DFT results

formula	symmetry	method	result	experiment
orthorhombic Bi2S3	-	optB88-vdW, Reuss's bound, as under hydrostatic pressure	compression modulus 33 GPa	bulk modulus 36.6 GPa (pressure-volume equation of state)
PbF2	Fm-3m, cubic	optB86b-vdW	stiffness matrix element C33 107 GPa; stiffness matrix element C44 20.8 GPa; stiffness matrix element C66 20.8 GPa	C44 24.54 GPa (cubic, single crystal, 300 K)